- Al3 B1 In1 P5 (Cm): HSE06@PBE computed VBM–CBM gap 1.62 eV
- InGaS3 (R32): HSE06@PBE computed VBM–CBM gap 0.99 eV [experimental value: InGaS3 (P61): band gap = 2.73 eV (imaging spectroscopic ellipsometry)]
- In2AlP3 (Cc), (010) surface, 7.0 Å film: r2SCAN meta-GGA computed VBM–CBM gap 1.88 eV
- NbSi2C3 (P3m1), (11-20) surface, 7.9 Å film: r2SCAN meta-GGA computed VBM–CBM gap 0.00 eV
- C2 Mg1(001) surface (I4/mmm), 11.3 Å thick film: HSE06@PBE computed VBM–CBM gap 3.66 eV
- C1 Nb1 Ta1 (P3m1): DFT-LDA computed VBM–CBM gap 0.00 eV
- BiSbTe3 (C2/m), sheet, 1 layer: HSE06@PBE computed VBM–CBM gap 1.23 eV
- anti-NiAs-type NbN(10-10) surface, 5.2 Å thick film: r²SCAN+rVV10 computed VBM–CBM gap 0.00 eV [experimental value: bulk NbN (phase not stated): band gap = 0 eV (a metal, no gap)]